Computed values

Task: estimate the r²SCAN result for B1 InN (+1.5% uniaxial deformation along [001]).
Answer: density 8.393 g/cm³, mean distance to the nearest neighbour 2.321 Å, shortest distance from N to its first shell of neighbours 2.321 Å, longest distance from N to its first shell of neighbours 2.366 Å and mean transverse strain -0.447 %
Measurements on unstrained InN (wurtzite, P63mc) find a density of 6.91 g/cm³ (X-ray).

Task: estimate the GGA-PBEsol result for TaCuCoAl (P4mm).
Answer: density 10.53 g/cm³, mean distance to the nearest neighbour 2.505 Å, lattice constant a 2.815 Å, lattice constant c 6.577 Å and mean distance from the Cu site to its 14 nearest neighbours 2.783 Å

Q: What does GGA-PBEsol give for the Mn-Co compound MnCo3 (R-3m)?
A: The density is 8.826 g/cm³, the mean distance to the nearest neighbour is 2.416 Å, the lattice constant a is 7.884 Å, the lattice constant c is 2.430 Å and the mean distance from the Co site to its 8 nearest neighbours is 2.419 Å.

Q: What does GGA-PBE give for GaBAsSb (P3m1)?
A: The density is 5.667 g/cm³, the mean distance to the nearest neighbour is 2.294 Å, the lattice constant a is 3.353 Å, the lattice constant c is 8.341 Å and the mean distance from the B site to its 4 nearest neighbours is 2.122 Å.

Task: estimate the GGA-PBE result for L12 Pd3Au (Pm-3m) (+2% biaxial strain in the (110) plane).
Answer: density 13.16 g/cm³, mean distance to the nearest neighbour 2.774 Å, shortest distance from Pd to its first shell of neighbours 2.774 Å, longest distance from Pd to its first shell of neighbours 2.881 Å and strain normal to the (110) plane -1.786 %

Q: What does GGA-PBE give for TiCo2Al (P4/mmm)?
A: The density is 6.386 g/cm³, the mean distance to the nearest neighbour is 2.533 Å, the lattice constant a is 2.951 Å, the lattice constant c is 5.754 Å and the mean distance from the Ti site to its 12 nearest neighbours is 2.659 Å.

Task: estimate the GGA-PBE result for sodium copper oxide (NaCuO) (P4/mmm).
Answer: density 3.855 g/cm³, mean distance to the nearest neighbour 2.034 Å, lattice constant a 3.484 Å, lattice constant c 3.639 Å and mean distance from the Na site to its 2 nearest neighbours 2.464 Å

Task: estimate the GGA-PBEsol result for scandium gallium oxide (ScGaO3) (R3c).
Answer: density 5.104 g/cm³, mean distance to the nearest neighbour 1.960 Å, lattice constant a 5.167 Å, lattice constant c 13.74 Å and mean distance from the Sc site to its 6 nearest neighbours 2.109 Å

Q: What does GGA-PBEsol give for Sr2ZrTiO6 (Fm-3m)?
A: The density is 5.292 g/cm³, the mean distance to the nearest neighbour is 2.135 Å, the lattice constant a is 8.016 Å and the mean distance from the Sr site to its 4 nearest neighbours is 2.835 Å.

Q: What does r²SCAN give for barium aluminum titanium oxide (BaAl2TiO6) (P4/mmm)?
A: The density is 5.420 g/cm³, the mean distance to the nearest neighbour is 1.981 Å, the lattice constant a is 3.727 Å, the lattice constant c is 7.392 Å and the mean distance from the Ba site to its 12 nearest neighbours is 2.773 Å.

Task: estimate the GGA-PBE result for the Ti-W-Co-Al compound TiWCoAl (Pmmm).
Answer: density 9.291 g/cm³, mean distance to the nearest neighbour 2.623 Å, lattice constant a 3.273 Å, lattice constant b 4.100 Å, lattice constant c 4.230 Å and mean distance from the W site to its 14 nearest neighbours 2.823 Å

Task: estimate the GGA-PBEsol result for barium gold oxide (Ba3Au2O6) (I4/mmm).
Answer: density 8.233 g/cm³, mean distance to the nearest neighbour 2.245 Å, lattice constant a 4.079 Å and mean distance from the Au site to its 5 nearest neighbours 2.111 Å

Q: What does r2SCAN+D3(BJ) give for copper selenide (CuSe) (P4/nmm)?
A: The density is 6.363 g/cm³, the mean distance to the nearest neighbour is 2.408 Å, the lattice constant a is 3.734 Å, the lattice constant c is 5.335 Å and the shortest distance from Cu to another atom is 2.408 Å.
When CuSe (P63/mmc) is measured, the density is 5.99 g/cm³ (298 K).

Q: What does GGA-PBE give for GaPO4 (I-4)?
A: The density is 2.921 g/cm³, the mean distance to the nearest neighbour is 1.597 Å, the lattice constant a is 4.999 Å, the lattice constant c is 7.492 Å and the shortest distance from Ga to another atom is 1.844 Å.
As measured, GaPO4 (P3121) has a density of 3570 kg/m³.

Q: What does GGA-PBEsol give for the Mo-Ga compound MoGa4 (Immm)?
A: The density is 7.293 g/cm³, the mean distance to the nearest neighbour is 2.455 Å, the lattice constant b is 5.915 Å, the lattice constant c is 7.431 Å and the mean distance from the Mo site to its 12 nearest neighbours is 2.831 Å.

Q: What does GGA-PBE give for hafnium niobium nitride (Hf2Nb3N5) (R-3m)?
A: The density is 10.47 g/cm³, the mean distance to the nearest neighbour is 2.229 Å, the lattice constant a is 3.166 Å, the lattice constant c is 38.68 Å and the mean distance from the Hf site to its 6 nearest neighbours is 2.231 Å.

Q: What does GGA-PBEsol give for ordered In0.75Al0.25N (R3m)?
A: The density is 6.244 g/cm³, the mean distance to the nearest neighbour is 2.051 Å, the lattice constant a is 3.415 Å, the lattice constant c is 33.77 Å and the mean distance from the N site to its 4 nearest neighbours is 2.100 Å.

Q: What does GGA-PBEsol give for hafnium zirconium vanadium nitride (HfZr2VN2) (Amm2)?
A: The density is 8.599 g/cm³, the mean distance to the nearest neighbour is 2.124 Å, the lattice constant a is 3.155 Å, the lattice constant b is 7.657 Å, the lattice constant c is 7.032 Å and the mean distance from the V site to its 3 nearest neighbours is 2.024 Å.

Task: estimate the GGA-PBE result for MoH (P42/mmc).
Answer: density 8.445 g/cm³, mean distance to the nearest neighbour 1.837 Å, lattice constant a 2.965 Å, lattice constant c 4.338 Å and mean distance from the Mo site to its 4 nearest neighbours 1.837 Å

Task: estimate the GGA-PBEsol result for CuCdSn2O6 (R3).
Answer: density 6.994 g/cm³, mean distance to the nearest neighbour 2.074 Å, lattice constant a 5.410 Å, lattice constant c 14.31 Å and mean distance from the Cu site to its 6 nearest neighbours 2.131 Å

Task: estimate the rev-vdW-DF2 result for titanium molybdenum telluride (TiMoTe4) (P-6m2).
Answer: density 6.937 g/cm³, mean distance to the nearest neighbour 2.756 Å, lattice constant a 3.623 Å, lattice constant c 13.77 Å and mean distance from the Ti site to its 6 nearest neighbours 2.766 Å

Q: What does DFT-LDA give for CdIn2GeO6 (P-6m2)?
A: The density is 6.686 g/cm³, the mean distance to the nearest neighbour is 1.978 Å, the lattice constant a is 3.462 Å, the lattice constant c is 12.22 Å and the mean distance from the Cd site to its 5 nearest neighbours is 2.164 Å.

Task: estimate the GGA-PBEsol result for rhombohedral AgBiSe2 (R-3m).
Answer: density 8.296 g/cm³, mean distance to the nearest neighbour 2.843 Å, lattice constant a 4.133 Å, lattice constant c 19.27 Å and mean distance from the Bi site to its 6 nearest neighbours 2.950 Å
In the lab, it shows a = 4.165, c = 19.793 Å (diffraction). In the lab, AgBiSe2 (room-temperature phase, hexagonal, P-3m1) shows a density of 7.94 g/cm³ (298 K, X-ray).

Task: estimate the GGA-PBE result for titanium hafnium tungsten silicide (Ti3Hf2W3Si8) (Pmm2).
Answer: density 8.449 g/cm³, mean distance to the nearest neighbour 2.613 Å, lattice constant a 3.060 Å, lattice constant b 8.105 Å, lattice constant c 10.12 Å and mean distance from the W site to its 12 nearest neighbours 2.802 Å

Task: estimate the GGA-PBEsol result for indium aluminum tin arsenide (InAlSn4As2) (P-6m2).
Answer: density 6.436 g/cm³, mean distance to the nearest neighbour 2.869 Å, lattice constant a 3.919 Å, lattice constant c 14.86 Å and mean distance from the As site to its 6 nearest neighbours 2.844 Å

Q: What does r²SCAN give for TaS4 (P4/mcc)?
A: The density is 5.469 g/cm³, the mean distance to the nearest neighbour is 2.248 Å, the lattice constant a is 5.529 Å, the lattice constant c is 6.142 Å and the mean distance from the S site to its 5 nearest neighbours is 2.618 Å.

Task: estimate the DFT-LDA result for TiSi2O6 (C222).
Answer: density 2.379 g/cm³, mean distance to the nearest neighbour 1.638 Å, lattice constant a 5.134 Å, lattice constant b 9.371 Å, lattice constant c 5.803 Å and mean distance from the Ti site to its 4 nearest neighbours 1.787 Å

Task: estimate the GGA-PBEsol result for lead hafnium titanium oxide (Pb2HfTiO6) (Pmm2).
Answer: density 9.138 g/cm³, mean distance to the nearest neighbour 2.039 Å, lattice constant a 4.019 Å, lattice constant b 7.937 Å, lattice constant c 4.197 Å and mean distance from the Hf site to its 6 nearest neighbours 2.073 Å

Q: What does GGA-PBEsol give for the Fe-Ir-Ni compound FeIr3Ni2 (P3m1)?
A: The density is 16.70 g/cm³, the mean distance to the nearest neighbour is 2.498 Å, the lattice constant a is 2.652 Å, the lattice constant c is 12.24 Å and the mean distance from the Fe site to its 12 nearest neighbours is 2.583 Å.

Task: estimate the GGA-PBEsol result for the Ni-Ag-Cu-Al compound Ni2AgCuAl2 (Amm2).
Answer: density 6.380 g/cm³, mean distance to the nearest neighbour 2.416 Å, lattice constant a 4.015 Å, lattice constant b 5.201 Å, lattice constant c 8.543 Å and mean distance from the Al site to its first shell of neighbours 2.541 Å

Q: What does GGA-PBE give for cerium zirconium oxide (Ce2ZrO6) (I4/mmm)?
A: The density is 6.761 g/cm³, the mean distance to the nearest neighbour is 2.299 Å, the lattice constant a is 3.775 Å, the lattice constant c is 16.11 Å and the shortest distance from Zr to another atom is 2.265 Å.

Q: What does rev-vdW-DF2 give for AuBiNCl (R3m)?
A: The density is 9.548 g/cm³, the mean distance to the nearest neighbour is 2.550 Å, the lattice constant a is 3.841 Å, the lattice constant c is 18.59 Å and the mean distance from the Au site to its 6 nearest neighbours is 2.730 Å.